Simulation summary

1. Rb2LiVS4 in Fddd, no. 70: r2SCAN+rVV10 energy to give off solid S 0.66 eV per S atom, mass that the first step gives off as S 3.6 %
2. KFe2S3 in Cmcm, no. 63: r2SCAN+rVV10 formation energy -0.90 eV/atom
3. Ba3Th2O7 in I4/mmm, no. 139: HSE06 computed least direct gap 4.51 eV, computed band gap with spin-orbit coupling 3.92 eV, density 6.98 g/cm³, energy above competing phases 89 meV/atom
4. ordered Hf0.5Zr0.5N in R-3m, no. 166: r²SCAN magnetic moment 0.00 μB/atom
5. KNaV2O6 in C2: r2SCAN+U volume 15.4 Å³/atom [experimental value: KNaV2O6 (C2/c): volume 15.07 Å³/atom (296 K, diffraction)]
6. CoFeF6 in P2_1/c, no. 14: r2SCAN+U magnetic moment 0.00 μB/atom
7. VO in P63/mmc: HSE06 volume 9.8 Å³/atom [experimental value: VO (Fm-3m): volume 8.57 Å³/atom (diffraction)]
8. SmMgSb in Cmcm, no. 63, treated as non-magnetic: r²SCAN formation energy -0.88 eV/atom
9. KBF4 in I41/a: r2SCAN+rVV10 density 2.69 g/cm³, cohesive energy 5.07 eV/atom [experimental value: KBF4 (orthorhombic, Pnma): density 2.505 g/cm³]
10. K2PtAs2 in Cmcm: HSEsol formation energy -0.59 eV/atom
11. Pd8P in P-62m, no. 189: PBEsol volume 14.5 Å³/atom
12. K2CoPdCl6 in P2_1/c, no. 14: r2SCAN+U+rVV10 largest atomic moment 2.62 μB, magnetisation 0.00 T, lead of parallel spins over the best other order -44 meV per magnetic atom
13. Ag2F5 in C2/m: r2SCANh volume 16.5 Å³/atom [experimental value: Ag2F5 (P-1): volume 13.96 Å³/atom (diffraction)]
14. CoFeS2 in R3m: r²SCAN formation energy -0.50 eV/atom
15. NaNbB2O6 in C2/c, no. 15: r²SCAN volume 9.4 Å³/atom
16. BaTiO3 in P63/mmc: r²SCAN computed band gap 2.25 eV [experimental value: BaTiO3 (perovskite, P4mm): band gap 3.3 eV (approximate)]